DFT results

| crystal | symmetry | system | method | remark | result | expt. |
|---|---|---|---|---|---|---|
| ordered KCl$_{0.5}$I$_{0.5}$ | R-3m | - | HSE06@PBE | - | calculated energy band gap 4.64 eV | - |
| Rh$_2$Co$_4$Ni | Imm2 | under biaxial strain of -2.4% in the (100) plane | PET-OMat-S (machine-learned potential) | - | V/N 11.5 Å3/atom | - |
| wurtzite MgO | - | pressurized to 1.5 GPa | PBEsol | - | V/N 10.9 Å3/atom | MgO (Fm-3m) at ambient pressure: volume 9.34 Å³/atom (300 K, diffraction) |
| La$_3$Co$_4$In$_4$ | C2/m | - | PBE | - | E$_f$ -0.14 eV per atom | - |
| ordered Cd$_{0.5}$Zn$_{0.5}$Te | P-4m2 | - | PET-OMAD-S (machine-learned potential) | - | wavenumber of the lowest-lying optical phonon at the Brillouin zone centre (negative if imaginary) 44.25 cm⁻¹ | - |
| ordered Ge$_{0.2}$Si$_{0.8}$ | C2/m | - | SCAN | - | calculated minimum vertical band gap 1.161 eV | - |
| GaBi5 | P-62m | - | MACE-MPA-0 (machine-learned potential) | without LO-TO splitting | ω$_{max}$(Γ) 75 cm⁻¹ | - |
| MoSeTe | P-3m1 | under biaxial strain of +1.2% in the (0001) plane | LDA | - | calculated energy band gap 0.37 eV | - |